Relaxed structures from a DFT study of Ti on Cu's site in Cu2O (Pn-3m)

They can include metastable forms and reference structures, such as a clean host or a free molecule. Learned potentials proposed many of the starting structures, and made any amorphous part.

A periodic cell (Cu35O18Ti, atomic moments summing to 0.9 μB), relaxed in r2SCAN:
54
Lattice="0 -4.2466 -8.4931 -8.4931 0 4.2466 -4.2466 8.4931 0" pbc="T T T"
O -3.237 1.087 -7.265
Cu -5.844 4.258 -6.775
Cu -4.318 -2.04 -6.304
Cu -2.152 -0.039 -6.286
Cu -4.397 2.187 -6.259
O -5.35 -0.809 -5.407
O -1.006 -1.121 -5.32
O -9.635 3.152 -5.259
O -5.579 3.153 -5.151
Cu -6.284 -2.028 -4.41
Cu -4.337 4.157 -4.252
Cu -2.085 -2.123 -4.219
Cu -8.662 -0.104 -4.215
Cu -4.281 0.093 -4.214
Cu -8.541 4.182 -4.175
Ti -12.61 4.258 -4.237
Cu -10.635 2.08 -4.135
Cu -6.609 2.074 -4.131
Cu -2.165 2.078 -4.146
O -7.188 -3.098 -3.234
O -7.426 5.294 -3.207
O -7.588 0.902 -3.116
O -3.2 1.017 -3.048
Cu -4.114 6.282 -2.304
Cu -8.495 -2.225 -2.191
Cu -10.564 4.152 -2.161
Cu -4.163 -2.079 -2.147
Cu -6.378 -0.036 -2.107
Cu -2.019 -0.035 -2.111
Cu -6.377 4.26 -2.108
Cu -8.572 2.026 -2.046
Cu -4.246 2.118 -2.016
O -5.092 7.361 -1.199
O -5.215 -1.016 -1.081
O -9.592 3.124 -0.975
O -5.294 3.254 -1.018
Cu -10.524 6.344 -0.089
Cu -8.474 0.007 -0.034
Cu -6.396 2.21 0.025
Cu -8.525 4.29 -0.022
Cu -6.234 6.497 0.025
Cu -4.286 0.009 0.143
Cu -4.244 4.272 0.104
Cu -2.2 1.977 0.176
O -11.583 5.196 0.88
O -7.499 5.481 0.938
O -7.448 1.103 1.052
O -3.296 0.975 1.341
Cu -6.468 4.432 2.033
Cu -6.328 0.055 2.106
Cu -8.564 2.115 2.13
Cu -10.643 4.164 2.087
Cu -8.604 6.37 2.112
O -9.717 3.063 3.23

A periodic cell (Cu35O18Ti, atomic moments summing to 2.4 μB), relaxed in r2SCAN with forces of up to 0.12 eV/Å left:
54
Lattice="0 -4.2466 -8.4931 -8.4931 0 4.2466 -4.2466 8.4931 0" pbc="T T T"
Ti -4.252 4.233 -8.455
O -3.196 1.037 -7.404
Cu -4.279 -2.123 -6.364
Cu -4.258 2.141 -6.363
Cu -6.319 4.218 -6.381
Cu -2.149 -0.023 -6.344
O -1.06 -1.078 -5.311
O -5.312 -1.011 -5.338
O -9.563 3.201 -5.272
O -5.311 3.164 -5.239
Cu -6.36 -2.113 -4.31
Cu -8.54 -0.006 -4.253
Cu -2.099 -2.122 -4.227
Cu -4.263 0.018 -4.235
Cu -6.39 2.107 -4.208
Cu -2.138 2.106 -4.201
Cu -10.664 2.162 -4.206
Cu -8.472 4.245 -4.226
Cu -4.218 4.229 -4.224
O -7.472 1.036 -3.186
O -7.402 5.305 -3.176
O -7.321 -3.142 -3.134
O -3.219 1.067 -3.145
Cu -6.373 -0.004 -2.154
Cu -4.178 6.375 -2.152
Cu -8.533 -2.166 -2.146
Cu -4.223 -2.123 -2.144
Cu -2.129 0.033 -2.083
Cu -8.507 2.083 -2.096
Cu -4.286 2.131 -2.098
Cu -10.601 4.167 -2.112
Cu -6.37 4.243 -2.103
O -5.291 -1.052 -1.109
O -5.339 7.351 -1.118
O -9.547 3.135 -1.017
O -5.326 3.192 -1.032
Cu -8.504 0.007 -0.015
Cu -4.262 -0.013 0.008
Cu -2.108 2.042 0.039
Cu -6.394 2.136 0.023
Cu -8.511 4.243 0.018
Cu -4.256 4.233 0.028
Cu -10.572 6.37 -0.043
Cu -6.366 6.386 0.067
O -11.622 5.318 1.024
O -3.227 1.025 1.113
O -7.455 1.065 1.062
O -7.478 5.33 1.078
Cu -10.602 4.242 2.102
Cu -6.405 4.274 2.119
Cu -6.414 0.02 2.181
Cu -8.524 2.096 2.167
Cu -8.522 6.389 2.152
O -9.609 3.174 3.203

A periodic cell (Cu35O18Ti, atomic moments summing to 0.9 μB), relaxed in r2SCAN:
54
Lattice="0 -4.2466 -8.4931 -8.4931 0 4.2466 -4.2466 8.4931 0" pbc="T T T"
O -3.113 0.966 -7.195
Cu -6.492 4.257 -6.386
Cu -4.374 -2.109 -6.323
Cu -1.982 -0.115 -6.273
Cu -6.448 -0.023 -6.237
Cu -4.245 2.048 -6.19
O -0.87 -1.186 -5.298
O -9.748 3.212 -5.284
O -5.39 3.223 -5.307
O -5.425 -1.12 -5.155
Cu -6.599 -2.293 -4.343
Cu -8.648 4.311 -4.262
Cu -4.241 4.328 -4.331
Cu -2.074 -2.105 -4.204
Cu -8.524 -0.001 -4.204
Cu -4.34 0.035 -4.201
Cu -6.394 2.11 -4.203
Cu -10.581 2.044 -4.083
O -7.742 -3.472 -3.458
O -3.187 1.188 -3.346
O -7.529 5.367 -3.222
O -7.37 0.966 -3.104
Cu -1.794 0.131 -2.521
Cu -4.325 6.829 -2.545
Cu -8.594 -2.318 -2.282
Cu -4.2 2.266 -2.255
Cu -10.773 4.183 -2.305
Cu -8.455 2.14 -2.159
Cu -6.411 4.329 -2.173
Cu -4.146 -1.996 -2.02
Cu -6.185 0.061 -1.991
O -9.537 3.326 -1.215
O -5.216 3.35 -1.155
O -5.043 -0.851 -0.87
O -4.542 6.561 -0.567
Cu -3.141 -0.216 -0.448
Ti -0.499 -0.173 -0.382
Cu -8.366 0.085 -0.099
Cu -10.625 2.285 -0.133
Cu -6.292 2.321 -0.069
Cu -2.27 2.217 0.025
Cu -8.554 4.335 -0.015
Cu -10.467 6.532 0.018
Cu -4.188 4.201 0.151
Cu -6.237 6.123 0.155
O -11.66 5.443 0.933
O -7.385 1.279 0.972
O -3.326 1.111 1.085
O -7.537 5.283 1.204
Cu -8.579 2.245 2.04
Cu -6.502 0.08 2.096
Cu -10.655 4.355 2.052
Cu -8.624 6.348 2.249
O -9.658 3.255 3.182

A periodic cell (Cu35O18Ti, atomic moments summing to 0.8 μB), relaxed in r2SCAN:
54
Lattice="0 -4.2466 -8.4931 -8.4931 0 4.2466 -4.2466 8.4931 0" pbc="T T T"
O -3.126 0.934 -7.312
Cu -6.55 4.278 -6.375
Cu -4.264 2.006 -6.334
Cu -4.352 -2.038 -6.218
Cu -2.043 -0.088 -6.24
Cu -6.412 0.001 -6.221
O -5.327 3.228 -5.444
O -9.671 3.188 -5.328
O -0.962 -1.113 -5.155
O -5.365 -1.001 -5.074
Cu -6.358 2.166 -4.323
Cu -4.285 4.209 -4.258
Cu -6.517 -2.142 -4.172
Cu -2.152 -2.131 -4.179
Cu -8.471 -0.036 -4.229
Cu -10.726 2.098 -4.232
Cu -8.632 4.275 -4.249
Cu -4.163 0.007 -4.096
O -7.67 -3.323 -3.296
O -7.439 1.133 -3.231
O -7.557 5.33 -3.179
O -2.946 0.945 -3.091
Cu -4.068 2.1 -2.193
Cu -8.516 2.178 -2.153
Cu -10.782 4.161 -2.209
Cu -6.361 4.293 -2.241
Cu -4.008 6.588 -2.155
Cu -8.542 -2.212 -2.088
Cu -6.485 -0.002 -2.129
Cu -4.291 -2.071 -2.039
O -0.349 -0.195 -1.707
Cu -2.414 -0.233 -1.631
O -5.133 3.317 -1.285
O -9.619 3.233 -1.111
O -5.511 -1.11 -1.025
Cu -6.184 2.285 -0.199
Cu -8.353 0.132 -0.07
Cu -4.151 4.283 -0.06
Cu -4.362 -0.005 -0.009
Cu -10.49 2.073 0.047
Cu -8.559 4.235 0.034
Cu -10.773 6.27 0.029
Cu -2.177 2.082 0.057
Cu -6.735 6.667 0.121
Ti -4.609 8.148 0.066
O -7.23 1.268 0.886
O -3.384 1.17 1.125
O -7.482 5.234 1.149
O -11.726 5.166 1.167
Cu -6.248 0.125 1.983
Cu -8.351 2.237 2.014
Cu -10.579 4.117 2.177
Cu -8.57 6.331 2.165
O -9.494 3.054 3.242

A periodic cell (Cu79O40Ti, atomic moments summing to 0.8 μB), relaxed in r2SCAN:
120
Lattice="4.2466 8.4931 8.4931 8.4931 -4.2466 8.4931 4.2466 8.4931 -8.4931" pbc="T T T"
Cu 6.444 6.432 -4.268
Cu 4.256 8.506 -4.294
Cu 6.333 10.64 -4.289
O 5.313 9.554 -3.213
O 5.404 5.407 -3.146
Cu 6.421 8.475 -2.205
Cu 8.538 10.569 -2.165
Cu 2.125 4.248 -2.115
Cu 6.355 4.262 -2.065
Cu 8.599 6.29 -2.141
Cu 4.276 6.407 -2.09
O 7.456 7.368 -1.16
O 7.515 11.733 -1.163
O 3.125 3.16 -0.999
Cu 6.371 6.363 -0.053
Cu 8.494 8.437 -0.075
Cu 6.43 10.68 -0.114
Cu 1.99 2.064 -0.03
Cu 4.2 4.245 0.032
Cu 10.552 6.316 0.029
Cu 8.591 12.711 -0.037
Cu 6.251 2.063 0.055
Cu 8.388 4.283 0.056
O 0.846 0.944 0.931
O 5.356 9.625 0.938
O 5.29 5.338 1.041
O 9.566 9.474 1.005
O 5.234 0.963 1.121
O 9.635 13.714 1.103
O 9.391 5.415 1.163
Cu 2.032 -0.026 1.994
Cu 8.608 10.655 2.033
Cu 4.17 2.078 2.119
Cu 6.332 4.284 2.139
Cu 12.646 6.326 2.065
Cu 10.617 8.457 2.122
Cu 6.351 8.575 2.078
Cu 6.401 12.785 2.07
Cu 8.507 14.765 2.125
Cu 8.402 2.081 2.175
Cu 10.489 4.296 2.157
Cu 4.263 6.386 2.153
Cu 8.365 6.492 2.206
Cu 10.728 12.723 2.197
O 7.662 11.864 3.038
O 3.174 -1.004 3.074
O 3.147 3.21 3.143
O 11.707 3.228 3.075
O 7.369 3.201 3.214
O 11.697 7.428 3.202
O 7.322 7.551 3.266
O 11.814 11.715 3.286
Cu 4.408 8.623 4.123
Cu 6.585 10.809 4.072
Cu 4.265 -0.023 4.193
Cu 8.546 0.008 4.236
Cu 10.668 2.185 4.197
Cu 4.211 4.232 4.249
Cu 8.649 12.861 4.217
Cu 6.37 2.069 4.273
Cu 8.458 4.253 4.264
Cu 6.329 6.347 4.262
Cu 10.609 6.379 4.259
Cu 12.735 8.524 4.264
Cu 8.488 8.582 4.261
Cu 10.701 10.668 4.308
Cu 12.917 12.734 4.353
O 5.53 9.745 5.093
O 5.351 0.948 5.323
O 9.631 1.102 5.266
O 5.299 5.235 5.338
O 9.545 5.308 5.316
O 9.578 9.628 5.322
O 13.762 9.606 5.345
O 14.026 13.703 5.438
Cu 8.648 -2.014 6.204
Cu 4.511 6.67 6.212
Cu 6.533 8.625 6.188
Cu 12.728 6.364 6.338
Cu 14.875 8.522 6.322
Cu 6.414 -0.136 6.375
Cu 8.548 2.117 6.359
Cu 6.394 4.193 6.389
Cu 10.604 4.242 6.384
Cu 8.464 6.385 6.353
Cu 10.593 8.5 6.361
Cu 8.489 10.648 6.418
Cu 12.757 10.669 6.49
Cu 14.574 12.528 6.895
O 7.467 -1.236 7.418
O 11.638 7.401 7.4
O 7.362 7.453 7.373
O 7.483 3.152 7.451
O 11.659 3.178 7.458
O 11.56 11.641 7.527
Cu 8.46 -0.087 8.46
Cu 6.414 2.057 8.477
Cu 10.585 2.104 8.499
Cu 8.544 4.198 8.534
Cu 12.75 4.274 8.456
Cu 10.624 6.329 8.504
Cu 6.315 6.362 8.455
Cu 8.437 8.449 8.484
Cu 12.676 8.457 8.493
Ti 16.696 12.386 8.521
Cu 14.564 10.948 8.666
O 9.475 1.036 9.513
O 9.601 5.26 9.604
O 13.695 9.509 9.59
Cu 10.556 0.004 10.58
Cu 8.519 2.125 10.648
Cu 8.523 6.37 10.602
Cu 12.786 6.383 10.565
Cu 10.672 4.229 10.697
Cu 10.606 8.43 10.658
O 11.73 7.399 11.689
O 11.751 3.189 11.775
Cu 10.641 2.138 12.802
Cu 10.767 6.281 12.807
O 12.392 4.084 15.247

A periodic cell (Cu35O18Ti, charge +1), relaxed in r2SCAN:
54
Lattice="0 -4.2466 -8.4931 -8.4931 0 4.2466 -4.2466 8.4931 0" pbc="T T T"
O -3.16 0.98 -7.377
Cu -6.528 4.32 -6.364
Cu -2.08 -0.028 -6.269
Cu -4.277 2.008 -6.347
Cu -4.372 -2.037 -6.227
Cu -6.424 -0.001 -6.224
O -5.316 3.238 -5.446
O -9.661 3.202 -5.311
O -0.998 -1.086 -5.213
O -5.372 -0.996 -5.076
Cu -6.351 2.171 -4.323
Cu -4.269 4.213 -4.258
Cu -6.529 -2.139 -4.169
Cu -2.148 -2.116 -4.207
Cu -8.471 -0.037 -4.231
Cu -10.684 2.118 -4.219
Cu -8.62 4.294 -4.234
Cu -4.16 0.005 -4.095
O -7.69 -3.34 -3.305
O -7.442 1.138 -3.236
O -7.532 5.35 -3.183
O -2.934 0.917 -3.068
Cu -4.069 2.082 -2.189
Cu -8.528 2.174 -2.154
Cu -10.776 4.205 -2.177
Cu -6.367 4.28 -2.247
Cu -4.007 6.594 -2.214
Cu -8.57 -2.207 -2.116
Cu -6.469 0.003 -2.145
Cu -4.285 -2.074 -2.047
Cu -2.376 -0.232 -1.594
O -0.284 -0.241 -1.598
O -5.161 3.281 -1.288
O -9.635 3.221 -1.104
O -5.488 -1.098 -1.039
Cu -6.224 2.252 -0.207
Cu -8.37 0.11 -0.095
Cu -4.188 4.288 -0.096
Cu -4.364 0.005 -0.009
Cu -8.567 4.231 0.034
Cu -10.733 6.272 0.019
Cu -10.495 2.058 0.063
Cu -2.171 2.072 0.055
Ti -4.59 8.08 0.145
Cu -6.716 6.694 0.185
O -7.259 1.229 0.886
O -3.386 1.178 1.123
O -7.494 5.237 1.148
O -11.698 5.17 1.156
Cu -6.249 0.121 1.988
Cu -8.357 2.223 2.007
Cu -10.566 4.106 2.173
Cu -8.574 6.317 2.192
O -9.488 3.036 3.248

A periodic cell (Cu79O40Ti, atomic moments summing to 0.9 μB), relaxed in r2SCAN:
120
Lattice="4.2466 8.4931 8.4931 8.4931 -4.2466 8.4931 4.2466 8.4931 -8.4931" pbc="T T T"
Cu 4.241 8.476 -4.333
Cu 6.399 10.618 -4.292
Cu 6.411 6.389 -4.195
O 5.303 9.544 -3.272
O 5.504 5.247 -3.04
Cu 8.474 6.491 -2.18
Cu 6.363 8.518 -2.163
Cu 2.128 4.253 -2.087
Cu 4.349 6.34 -2.101
Cu 8.536 10.666 -2.095
Cu 6.429 12.788 -2.091
Cu 6.633 4.273 -1.933
O 3.109 3.162 -0.963
O 7.429 7.506 -1.047
O 7.511 11.753 -1.009
O 7.764 3.322 -0.834
O 8.385 15.152 -0.452
Cu 9.655 3.952 -0.402
Cu 1.959 2.013 -0.072
Cu 4.25 8.498 -0.077
Cu 6.554 2.217 0.02
Cu 4.258 4.212 0.036
Cu 6.362 6.433 0.004
Cu 8.528 8.497 0.047
Cu 6.412 10.643 -0.026
Cu 10.446 6.4 0.09
Cu 8.641 12.601 0.204
O 0.804 0.846 0.816
O 5.325 1.119 0.901
O 5.366 5.287 1.046
O 5.311 9.57 0.992
O 9.367 5.298 1.118
O 9.65 9.478 1.131
O 9.746 13.598 1.328
Cu 1.955 -0.058 1.992
Cu 12.658 6.203 2.02
Cu 4.263 6.368 2.045
Cu 4.313 2.141 2.059
Cu 2.205 4.205 2.085
Cu 10.521 4.224 2.083
Cu 6.329 8.522 2.116
Cu 8.506 2.083 2.182
Cu 6.39 4.253 2.177
Cu 8.356 6.361 2.192
Cu 10.717 8.398 2.174
Cu 8.617 10.603 2.169
Cu 6.427 12.733 2.161
Cu 10.806 12.528 2.346
Cu 8.613 14.693 2.316
O 11.675 3.17 3.085
O 3.087 -0.957 3.156
O 3.271 3.176 3.181
O 7.47 3.193 3.229
O 11.802 7.327 3.217
O 7.599 11.75 3.202
O 7.333 7.471 3.253
O 11.892 11.447 3.351
Cu 8.53 0.047 4.207
Cu 4.198 0.074 4.217
Cu 10.633 2.149 4.218
Cu 6.468 10.714 4.208
Cu 6.384 2.141 4.283
Cu 4.282 4.263 4.287
Cu 8.486 4.305 4.295
Cu 6.288 6.383 4.324
Cu 10.635 6.38 4.297
Cu 12.845 8.447 4.267
Cu 8.419 8.521 4.3
Cu 8.669 12.739 4.34
Cu 12.822 12.728 4.281
Cu 10.693 10.515 4.386
O 5.321 9.672 5.176
O 13.785 13.963 5.226
O 5.306 1.066 5.321
O 9.598 1.078 5.311
O 13.851 9.585 5.322
O 5.226 5.356 5.425
O 9.492 5.411 5.377
O 9.488 9.556 5.385
Cu 4.081 6.831 5.994
Cu 8.43 -2.093 6.278
Cu 10.584 4.281 6.349
Cu 12.747 6.36 6.305
Cu 6.262 8.545 6.317
Cu 6.344 -0.022 6.4
Cu 8.514 2.134 6.37
Cu 6.326 4.284 6.441
Cu 8.366 6.432 6.441
Cu 10.601 8.487 6.39
Cu 8.425 10.623 6.443
Cu 12.881 10.675 6.483
O 11.687 3.182 7.339
O 7.429 3.174 7.438
O 11.708 7.419 7.397
O 7.361 -1.148 7.47
O 7.228 7.464 7.482
Ti 16.542 12.645 8.13
Cu 10.658 2.094 8.42
Cu 8.405 8.532 8.441
Cu 8.486 -0.075 8.469
Cu 6.42 2.073 8.524
Cu 8.458 4.294 8.483
Cu 10.597 6.405 8.463
Cu 12.753 8.48 8.485
Cu 6.437 6.244 8.669
Cu 15.191 10.339 8.665
O 9.629 0.973 9.468
O 9.499 5.393 9.541
O 13.798 9.507 9.596
Cu 10.596 4.284 10.511
Cu 12.757 6.415 10.544
Cu 10.613 8.556 10.503
Cu 8.629 1.969 10.646
Cu 8.429 6.479 10.594
O 11.666 3.208 11.543
O 11.707 7.524 11.587
Cu 12.742 4.298 12.616
Cu 10.6 6.5 12.641
Cu 10.676 2.186 12.75
Cu 10.898 4.311 14.478

A periodic cell (Cu35O18Ti, atomic moments summing to 0.8 μB), relaxed in r2SCAN:
54
Lattice="0 -4.2466 -8.4931 -8.4931 0 4.2466 -4.2466 8.4931 0" pbc="T T T"
Ti -4.213 4.153 -8.439
O -3.116 1.031 -7.4
Cu -4.245 -2.143 -6.416
Cu -6.333 4.2 -6.381
Cu -2.104 -0.062 -6.348
Cu -4.201 2.114 -6.346
O -5.263 -1.035 -5.365
O -1.06 -1.122 -5.278
O -9.523 3.199 -5.346
O -5.257 3.183 -5.239
Cu -6.375 -2.139 -4.401
Cu -8.514 0.001 -4.274
Cu -4.243 0.022 -4.266
Cu -8.459 4.234 -4.268
Cu -2.135 -2.136 -4.206
Cu -10.574 2.135 -4.243
Cu -6.349 2.145 -4.205
Cu -2.13 2.13 -4.243
Cu -4.188 4.238 -4.185
O -7.364 -3.12 -3.197
O -7.462 1.069 -3.216
O -3.224 1.102 -3.189
O -7.437 5.291 -3.162
Cu -4.262 -2.124 -2.155
Cu -6.398 0.009 -2.172
Cu -10.643 4.16 -2.175
Cu -8.557 -2.201 -2.136
Cu -2.128 0.086 -2.124
Cu -8.495 2.117 -2.121
Cu -4.267 2.174 -2.127
Cu -6.368 4.257 -2.097
Cu -4.128 6.422 -2.114
O -5.339 -1.062 -1.133
O -9.553 3.175 -1.06
O -5.345 7.416 -1.143
O -5.283 3.236 -1.04
Cu -8.507 0.007 -0.034
Cu -4.285 -0.024 -0.04
Cu -2.131 2.057 0.011
Cu -6.37 2.15 -0.042
Cu -8.484 4.238 -0.008
Cu -4.191 4.239 0.038
Cu -10.591 6.358 -0.041
Cu -6.285 6.439 0.13
O -7.431 1.077 0.992
O -7.424 5.305 1.045
O -3.219 0.986 1.06
O -11.599 5.321 1.077
Cu -6.381 0.028 2.114
Cu -8.482 2.119 2.094
Cu -10.56 4.238 2.133
Cu -6.355 4.25 2.092
Cu -8.474 6.366 2.107
O -9.555 3.14 3.197

A periodic cell (Cu35O18Ti, charge +1), relaxed in r2SCAN:
54
Lattice="0 -4.2466 -8.4931 -8.4931 0 4.2466 -4.2466 8.4931 0" pbc="T T T"
O -3.104 0.968 -7.217
Cu -4.364 -2.146 -6.397
Cu -6.446 4.252 -6.402
Cu -1.994 -0.133 -6.285
Cu -6.477 -0.004 -6.295
Cu -4.23 2.047 -6.189
O -0.875 -1.191 -5.3
O -5.428 -1.129 -5.263
O -9.721 3.222 -5.273
O -5.358 3.238 -5.299
Cu -6.574 -2.266 -4.362
Cu -4.365 0.026 -4.286
Cu -4.23 4.33 -4.276
Cu -2.045 -2.124 -4.199
Cu -8.512 -0.006 -4.224
Cu -6.395 2.13 -4.214
Cu -8.607 4.297 -4.244
Cu -10.549 2.051 -4.078
O -7.694 -3.458 -3.461
O -3.239 1.145 -3.353
O -7.492 5.354 -3.211
O -7.375 0.978 -3.127
Cu -1.806 0.198 -2.481
Cu -4.335 6.87 -2.454
Cu -8.528 -2.309 -2.259
Cu -4.229 2.244 -2.258
Cu -10.753 4.182 -2.274
Cu -8.461 2.126 -2.154
Cu -6.391 4.307 -2.157
Cu -4.201 -2.043 -2.065
Cu -6.211 0.022 -2.04
O -9.551 3.281 -1.181
O -5.218 3.324 -1.125
O -5.077 -0.899 -0.915
Cu -3.208 -0.208 -0.506
O -4.528 6.715 -0.476
Ti -0.527 -0.038 -0.337
Cu -8.393 0.064 -0.075
Cu -10.676 2.257 -0.125
Cu -6.319 2.289 -0.07
Cu -2.28 2.204 0.02
Cu -8.565 4.323 -0.016
Cu -10.498 6.504 0.014
Cu -4.173 4.198 0.141
Cu -6.157 6.168 0.244
O -3.302 1.042 1.044
O -7.398 1.247 0.985
O -11.691 5.476 1.002
O -7.542 5.33 1.145
Cu -8.569 2.248 2.036
Cu -6.481 0.079 2.113
Cu -10.682 4.373 2.104
Cu -8.621 6.358 2.234
O -9.658 3.236 3.185

A periodic cell (Cu79O40Ti, charge +1), relaxed in r2SCAN:
120
Lattice="4.2466 8.4931 8.4931 8.4931 -4.2466 8.4931 4.2466 8.4931 -8.4931" pbc="T T T"
Cu 4.246 8.478 -4.328
Cu 6.405 10.629 -4.301
Cu 6.408 6.386 -4.218
O 5.31 9.559 -3.28
O 5.478 5.251 -3.074
Cu 8.457 6.482 -2.207
Cu 6.387 8.549 -2.17
Cu 2.128 4.254 -2.105
Cu 4.337 6.347 -2.118
Cu 8.528 10.664 -2.107
Cu 6.41 12.792 -2.099
Cu 6.595 4.27 -1.964
O 7.43 7.499 -1.061
O 3.12 3.158 -0.998
O 7.494 11.752 -1.026
O 7.729 3.329 -0.858
Cu 9.601 3.981 -0.446
O 8.376 15.266 -0.402
Cu 1.984 2.012 -0.086
Cu 6.531 2.228 0.019
Cu 4.248 4.222 0.012
Cu 6.353 6.427 -0.019
Cu 8.535 8.484 0.033
Cu 6.402 10.648 -0.03
Cu 10.432 6.416 0.082
Cu 8.624 12.615 0.166
O 0.827 0.843 0.804
O 5.318 1.114 0.899
O 5.337 5.309 1.032
O 5.321 9.579 1.014
O 9.388 5.26 1.081
O 9.647 9.48 1.112
O 9.745 13.599 1.279
Cu 1.985 -0.065 1.978
Cu 4.307 2.145 2.049
Cu 12.689 6.215 2.009
Cu 2.207 4.204 2.083
Cu 10.551 4.211 2.054
Cu 8.347 6.332 2.136
Cu 4.253 6.382 2.065
Cu 6.343 8.504 2.11
Cu 8.6 10.598 2.147
Cu 6.427 12.772 2.123
Cu 8.488 2.118 2.171
Cu 6.372 4.28 2.155
Cu 10.713 8.4 2.158
Cu 10.79 12.511 2.305
Cu 8.626 14.682 2.303
O 3.104 -0.966 3.147
O 11.693 3.17 3.075
O 3.281 3.185 3.179
O 7.444 3.22 3.216
O 11.807 7.332 3.194
O 7.338 7.427 3.23
O 7.576 11.758 3.16
O 11.868 11.434 3.327
Cu 4.206 0.065 4.218
Cu 8.524 0.064 4.213
Cu 10.638 2.164 4.216
Cu 6.46 10.714 4.174
Cu 12.81 12.72 4.237
Cu 6.373 2.148 4.268
Cu 4.253 4.287 4.308
Cu 8.478 4.315 4.278
Cu 6.255 6.376 4.302
Cu 10.652 6.377 4.279
Cu 8.428 8.485 4.273
Cu 12.837 8.453 4.263
Cu 8.643 12.737 4.313
Cu 10.688 10.496 4.375
O 5.334 9.672 5.171
O 13.763 13.952 5.19
O 5.313 1.064 5.319
O 9.596 1.094 5.308
O 13.835 9.604 5.324
O 5.178 5.404 5.443
O 9.513 5.399 5.351
O 9.486 9.527 5.364
Cu 4.074 6.891 6.051
Cu 8.454 -2.089 6.272
Cu 10.604 4.281 6.34
Cu 12.769 6.382 6.305
Cu 6.284 8.545 6.302
Cu 6.349 -0.024 6.401
Cu 8.503 2.144 6.364
Cu 6.294 4.31 6.431
Cu 8.388 6.424 6.41
Cu 10.609 8.484 6.386
Cu 8.439 10.615 6.411
Cu 12.822 10.676 6.458
O 7.408 3.191 7.411
O 11.702 3.195 7.35
O 11.721 7.431 7.402
O 7.371 -1.162 7.463
O 7.25 7.456 7.452
Ti 16.504 12.742 8.17
Cu 8.498 -0.07 8.448
Cu 10.667 2.102 8.422
Cu 12.748 4.267 8.435
Cu 8.408 8.532 8.424
Cu 6.417 2.078 8.505
Cu 8.46 4.284 8.47
Cu 10.623 6.394 8.463
Cu 12.748 8.501 8.495
Cu 6.481 6.218 8.63
Cu 15.213 10.386 8.687
O 9.636 0.97 9.46
O 9.509 5.38 9.524
O 13.794 9.569 9.571
Cu 10.589 4.283 10.525
Cu 12.77 6.446 10.545
Cu 10.616 8.565 10.504
Cu 8.611 1.961 10.622
Cu 8.435 6.453 10.586
O 11.665 3.224 11.575
O 11.707 7.537 11.593
Cu 12.73 4.314 12.636
Cu 10.586 6.499 12.62
Cu 10.673 2.194 12.761
Cu 10.902 4.404 14.52

A periodic cell (Cu35O18Ti, charge +1), relaxed in r2SCAN with forces of up to 0.13 eV/Å left:
54
Lattice="0 -4.2466 -8.4931 -8.4931 0 4.2466 -4.2466 8.4931 0" pbc="T T T"
O -3.205 1.212 -7.457
Cu -3.973 -2.24 -6.399
Cu -2.199 0.038 -6.427
Cu -4.313 2.084 -6.236
Cu -6.5 3.917 -6.055
O -9.448 3.15 -5.41
O -5.214 -1.323 -5.339
O -1.149 -1.025 -5.316
O -5.33 2.934 -4.925
Cu -6.503 -2.287 -4.415
Cu -2.228 2.183 -4.353
Cu -4.235 -0.135 -4.296
Cu -8.536 0.074 -4.262
Cu -10.549 2.171 -4.294
Cu -8.445 4.204 -4.279
Cu -2.159 -2.148 -4.244
Cu -4.302 4.215 -4.12
Cu -6.468 1.951 -3.913
O -7.78 -3.205 -3.402
O -3.209 1.03 -3.282
O -7.423 5.247 -3.155
O -7.636 0.947 -2.909
Cu -10.932 4.29 -2.267
Cu -2.015 0.114 -2.182
Cu -8.426 -2.006 -2.09
Cu -4.182 2.099 -2.112
Cu -8.429 6.371 -2.115
Cu -4.278 6.51 -2.1
Cu -6.407 -0.026 -1.955
Cu -8.669 2.197 -2.032
Cu -6.366 4.221 -2.04
O -9.762 3.388 -1.152
O -5.149 -0.999 -1.022
O -5.241 3.166 -1.014
O -5.285 7.533 -0.952
Cu -2.319 2.616 -0.148
Cu -8.558 4.273 -0.051
Cu -10.618 6.475 -0.083
Cu -8.57 0.034 0.008
Cu -4.011 0.089 -0.021
Cu -6.312 2.091 0.037
Cu -4.231 4.31 0.024
Ti -1.001 0.396 0.32
Cu -6.21 6.359 0.255
O -2.728 1.025 1.025
O -11.783 5.503 0.964
O -7.415 1.025 1.062
O -7.341 5.115 1.062
Cu -6.262 -0.031 2.029
Cu -8.49 2.201 2.013
Cu -10.631 4.466 1.958
Cu -6.271 4.038 2.114
Cu -8.362 6.265 2.093
O -9.502 3.438 2.956

A periodic cell (Cu35O18Ti, charge +1), relaxed in HSE06 with forces of up to 0.11 eV/Å left:
54
Lattice="0 -4.2466 -8.4931 -8.4931 0 4.2466 -4.2466 8.4931 0" pbc="T T T"
Ti -4.537 3.98 -7.627
O -3.06 0.779 -7.441
Cu -4.41 -2.048 -6.396
Cu -1.979 -0.158 -6.315
Cu -6.775 4.374 -6.259
Cu -4.029 1.818 -6.218
O -5.172 3.339 -5.77
O -9.618 3.161 -5.283
O -5.338 -0.947 -5.249
O -0.927 -1.095 -5.148
Cu -6.212 2.278 -4.555
Cu -4.253 4.277 -4.401
Cu -8.397 0.098 -4.269
Cu -8.536 4.249 -4.268
Cu -6.402 -2.081 -4.246
Cu -2.098 -2.137 -4.201
Cu -4.189 0.03 -4.192
Cu -10.591 2.002 -4.207
O -7.229 1.235 -3.373
O -7.43 -3.229 -3.207
O -7.495 5.336 -3.206
O -3.068 0.987 -3.086
Cu -6.369 0.05 -2.235
Cu -8.369 2.133 -2.221
Cu -4.207 2.1 -2.157
Cu -10.544 4.138 -2.191
Cu -6.395 4.27 -2.194
Cu -4.345 -2.148 -2.129
Cu -8.416 -2.046 -2.125
Cu -4.223 6.379 -1.965
Cu -1.987 0.038 -1.911
O -5.337 3.179 -1.182
O -5.494 -1.138 -1.113
O -9.515 3.058 -1.101
O -5.173 7.482 -0.781
Cu -4.461 -0.017 -0.076
Cu -4.226 4.127 -0.053
Cu -10.558 2.028 0.016
Cu -2.183 2.142 0.028
Cu -6.383 2.164 -0.046
Cu -8.532 4.185 -0.024
Cu -10.748 6.311 0.03
Cu -6.438 6.325 -0.049
Cu -8.428 0.04 0.142
O -3.459 1.131 0.952
O -7.514 5.304 1.03
O -7.399 1.179 1.143
O -11.801 5.25 1.116
Cu -6.399 4.311 2.12
Cu -8.551 6.385 2.108
Cu -6.384 0.032 2.157
Cu -8.489 2.226 2.185
Cu -10.66 4.241 2.174
O -9.551 3.246 3.276
